A sheet of PtTeS was studied in DFT-PBE, where its VBM depth below vacuum equals 4.88 eV. An atomically thin sheet of tetradymite (Bi2Te2S) (R-3m) (1L nanosheet) was studied in DFT (r2SCAN), where its VBM depth below vacuum equals 5.65 eV. An atomically thin sheet of GaInS2 (P63mc) (4L) was studied in r²SCAN+D3(BJ) (remark: doubtful), where its VBM depth below vacuum equals 6.61 eV. Within DFT-PBEsol, the (001) GaSc2N3 surface (I4/mmm) (13.2 Å thick layer) is found to have a VBM depth below vacuum of 3.51 eV. Within SCAN, the (001) GeSiO4 surface (C2) (19.0 Å thick layer) is found to have a VBM depth below vacuum of 8.43 eV. The (11-20) surface of Ga2AlN3 (P3m1) (9.5 Å film) was studied in HSE06@PBE, where its VBM depth below vacuum equals 6.61 eV. Within HSEsol, the (001) WNiO4 surface (P2/c) (9.8 Å thick layer) (remark: not the ground state) is found to have a VBM depth below vacuum of 7.93 eV. the (11-20) SnSrSe2 surface (R-3m) (6.6 Å thick layer) was studied in DFT-PBE, where its VBM depth below vacuum equals 3.58 eV. the (001) rock-salt SnSe surface (12.0 Å thick layer) was studied in SCAN, where its VBM depth below vacuum equals 4.22 eV. Experimentally, SnSe (orthorhombic (GeS-type, Pnma)) has an ionisation energy of 4.92 eV ((100) face, XPS secondary cut-off). Within WC, an atomically thin sheet of MnCdBr3Cl (remark: doubtful) is found to have a VBM depth below vacuum of 5.94 eV. An atomically thin sheet of SnPb2O3 (P21/m) (1L nanosheet) was studied in rev-vdW-DF2, where its VBM depth below vacuum equals 4.67 eV. Within DFT-PBEsol, the (110) AlGa2Sb3 surface (C2221) (5.8 Å thick layer) is found to have a VBM depth below vacuum of 4.45 eV. Within DFT (LDA), an atomically thin sheet of MoSSe (Cm) (1L nanosheet) is found to have a VBM depth below vacuum of 5.86 eV. Within revPBE, an atomically thin sheet of Bi3SbSeSTe4 (remark: doubtful) is found to have a VBM depth below vacuum of 5.13 eV. the (100) CdBaPF surface (P4/nmm) (6.6 Å thick layer) was studied in r²SCAN+D3(BJ), where its VBM depth below vacuum equals 3.74 eV. the (010) SnSi2Ge3 surface (Imm2) (hydrogen-terminated film, 18.2 Å thick) was studied in DFT (r2SCAN), where its VBM depth below vacuum equals 4.24 eV. the (010) InSc4N5 surface (Immm) (9.1 Å thick layer) was studied in rev-vdW-DF2, where its VBM depth below vacuum equals 4.20 eV. the (110) zinc-blende InP surface (F-43m) (12.6 Å thick layer) was studied in HSE06@PBE, where its VBM depth below vacuum equals 5.58 eV. In the lab, the (110) surface of InP (F-43m) shows an ionisation energy of 5.85 eV ((110) face, photoemission). An atomically thin sheet of Sn2S3Se (C2/m) (1L nanosheet) was studied in DFT (LDA), where its VBM depth below vacuum equals 6.40 eV. An atomically thin sheet of CdI2-type MgI2 (P-3m1) (1L nanosheet) was studied in DFT (LDA), where its VBM depth below vacuum equals 6.46 eV. An atomically thin sheet of GeBiSbTe4 was studied in DFT-PBE, where its VBM depth below vacuum equals 5.04 eV. Within HSE06@PBE, a sheet of GeSe is found to have a VBM depth below vacuum of 4.51 eV. the (001) ZnMg2O3 surface (I4/mmm) (12.7 Å thick layer) was studied in DFT (LDA), where its VBM depth below vacuum equals 4.66 eV. Within DFT-PBE, the (100) SiO2 surface (Pna21) (5.1 Å thick layer) is found to have a VBM depth below vacuum of 8.36 eV. In the lab, SiO2 (amorphous) shows an ionisation energy of 9.4 eV. Within HSEsol, the (010) marcasite-type RuSb2 surface (13.3 Å thick layer) (remark: doubtful: the step to a band edge, which was taken from another method's bands, may not hold here) is found to have a VBM depth below vacuum of 5.15 eV. The (010) surface of SrSnS3 (Pnma) (7.7 Å film) was studied in HSE06@PBE, where its VBM depth below vacuum equals 6.09 eV. Within HSE06@PBE, the (11-20) surface of Ga2AlAs3 (P3m1) (6.1 Å film) is found to have a VBM depth below vacuum of 5.52 eV. Within r²SCAN+D3(BJ), the (10-10) w-InN surface (12.2 Å thick layer) is found to have a VBM depth below vacuum of 5.22 eV. the (110) HfGeTe4 surface (Cmc21) (11.5 Å thick layer) was studied in PBE0@PBE, where its VBM depth below vacuum equals 5.44 eV. An atomically thin sheet of TiS2 was studied in DFT-PBE, where its VBM depth below vacuum equals 5.71 eV. the (100) SnGeO4 surface (Cmmm) (12.9 Å thick layer) was studied in PBE+D3, where its VBM depth below vacuum equals 7.94 eV. Within PBE+D3, the (100) AlGa4PAs4 surface (I-4m2) (8.0 Å thick layer) is found to have a VBM depth below vacuum of 4.96 eV.